DFT results

Ti2AlN (space group P63/mmc, No. 194) was studied in r2SCAN0, where its average volume per atom equals 12.8 Å³ per atom.
δ-YH2 (space group Fm-3m) was studied in rVV10, where its average volume per atom equals 11.9 Å³ per atom. As measured, YH2 (Fm-3m) has a volume of 11.71 Å³/atom (diffraction).
Within DFT (r2SCAN), Cu2MnAl Heusler alloy (space group Fm-3m) is found to have an average volume per atom of 12.9 Å³ per atom. As measured, it has a volume of 13.17 Å³/atom (diffraction).
Within vdW-DF2, Pb3(B3O7)(NO3) (space group Pnma, No. 62) is found to have an average volume per atom of 14.8 Å³ per atom. In the lab, it shows a volume of 13.46 Å³/atom (293 K, diffraction).
Within vdW-DF3-opt2, C15 ZrCr2 is found to have an elastic stiffness coefficient c33 of 254 GPa, an elastic stiffness coefficient c44 of 55.4 GPa and an elastic stiffness coefficient c66 of 55.4 GPa.
NaI (space group Fm-3m) was studied in vdW-DF3-opt2, where its average volume per atom equals 32.9 Å³ per atom. Measurements on it find a volume of 33.90 Å³/atom (diffraction).
Within DFT (r2SCAN), URu2Si2 (space group I4/mmm, No. 139) is found to have an E_f of -0.83 eV atom⁻¹.
Within revPBE, potassium triniobate (KNb3O8) (space group Cmcm, No. 63) is found to have a maximum phonon frequency at Γ with the non-analytical term correction of 953 cm-1.
Within PBE0, Cr5Ge3 (space group I4/mcm, No. 140) (remark: in its own antiferromagnetic order) is found to have a total magnetic moment per atom of 0.00 μB/atom.
Within rev-vdW-DF2, mercuric telluride (HgTe) (space group F-43m, No. 216) is found to have an E_f of -0.08 eV atom⁻¹. As measured, HgTe (F-43m) has a formation enthalpy of -7.6 kcal/mol (298 K).
Within r2SCAN with independent particles and r2SCAN's gap, corundum (aluminum oxide) (geometry: r2SCAN) is found to have an ε_inf of 3.04. Measurements on it find an electronic permittivity of 3.1 (single crystal, 300 K).
scheelite-type calcium molybdate (space group I41/a, No. 88) was studied in DFT (PBEsol), where its incompressibility equals 82 GPa. As measured, it has a bulk modulus of 80 GPa.
Within rev-vdW-DF2, half-Heusler TiPtSn is found to have an average volume per atom of 19.8 Å³ per atom. Measurements on it find a volume of 19.48 Å³/atom (diffraction).
Fe3Al2Si3O12 garnet was studied in PBE+U, where its E_f equals -2.68 eV atom⁻¹. As measured, it has a formation enthalpy of -5260.6 kJ/mol (almandine, 298 K).
Within r2SCAN0, CoP (space group Pnma) is found to have a lattice parameter a of 5.031 Å, a b lattice parameter of 3.228 Å and a c lattice constant of 5.655 Å. As measured, it has a = 5.076, b = 3.281, c = 5.599 Å (diffraction, on the paper's own axes).
Within optB88-vdW, Cu12Sb4S13 (space group I-43m, No. 217) is found to have an average volume per atom of 19.4 Å³ per atom. As measured, it has a volume of 19.00 Å³/atom (295 K, diffraction).
zinc-blende AlP (space group F-43m) was studied in DFT (r2SCAN), where its isotropic modulus of rigidity equals 51.8 GPa, its isotropic Poisson's ratio equals 0.259, its elastic stiffness coefficient c12 equals 66.8 GPa, its elastic stiffness coefficient c13 equals 66.8 GPa, its elastic stiffness coefficient c44 equals 66.9 GPa and its elastic stiffness coefficient c66 equals 66.9 GPa.
Within rev-vdW-DF2, sinoite (disilicon dinitride oxide) is found to have a lattice parameter a of 8.929 Å, a b lattice parameter of 5.506 Å and a c lattice constant of 4.873 Å. As measured, it has a = 8.891, b = 5.478, c = 4.83 Å (diffraction, on the paper's own axes).
Within DFT (PBEsol), rock-salt cobalt monoxide (space group Fm-3m, No. 225) is found to have an average volume per atom of 8.7 Å³ per atom. In experiments on CoO (Fm-3m), the volume is 9.65 Å³/atom (diffraction).
zirconium triiodide (ZrI3) (space group Pmmn, No. 59) was studied in r2SCAN+D4, where its lattice parameter a equals 6.661 Å, its b lattice parameter equals 12.857 Å and its c lattice constant equals 7.431 Å. Measurements on it find a = 6.679, b = 12.594, c = 7.292 Å (293 K, diffraction, on the paper's own axes).
phosphorus pentaselenide (P2Se5) (space group P21/c, No. 14) (r2SCAN+rVV10 optimized structure) was studied in B3LYP (remark: it relaxed far from the starting structure), where its computed E_gap equals 2.38 eV.
Within PBE0, zinc-blende InP (space group F-43m) (on the r2SCAN+rVV10 structure) is found to have a computed E_gap of 2.01 eV. Measurements on it find a band gap of 1.35 eV (cubic (-43m)).
α-molybdenum disilicide was studied in DFT (r2SCAN), where its E_f equals -0.47 eV atom⁻¹. Experimentally, it has a formation enthalpy of -0.454 eV/atom (298 K, thermochemical tables).
Pd2HfIn (space group Fm-3m, No. 225) was studied in optB88-vdW, where its lattice parameter a equals 6.580 Å. Experimentally, it has a = 6.534 Å (polycrystal, powder X-ray diffraction).